{"formula": "indium monoiodide", "sg": "Cmcm", "observed": "volume = 37.20 Å³/atom (diffraction)", "xc": "HSE06+D3", "mean atomic volume [A^3/atom]": 34.5}
{"formula": "NaNiSn", "sg": "Pnma", "xc": "OFR2", "mean atomic volume [A^3/atom]": 19.0}
{"formula": "TlCu3O4", "sg": "P4/mmm", "xc": "r2SCAN+U+rVV10", "mean atomic volume [A^3/atom]": 14.5}
{"formula": "GdLu7Mo11O44(SO4)", "sg": "P1", "xc": "r²SCAN", "mean atomic volume [A^3/atom]": 19.6}
{"formula": "Zn2Cu2Ni3Ta3Cs6As10", "sg": "P-4m2", "xc": "r²SCAN", "mean atomic volume [A^3/atom]": 27.2}
{"formula": "La8Rb8Cs16H4OF42", "sg": "P1", "xc": "r²SCAN", "mean atomic volume [A^3/atom]": 24.4}
{"formula": "SnHf4PbN3", "sg": "R3m", "xc": "r²SCAN", "mean atomic volume [A^3/atom]": 16.7}
{"formula": "Mn3SnGe2", "sg": "P6/mmm", "xc": "r²SCAN", "mean atomic volume [A^3/atom]": 17.1}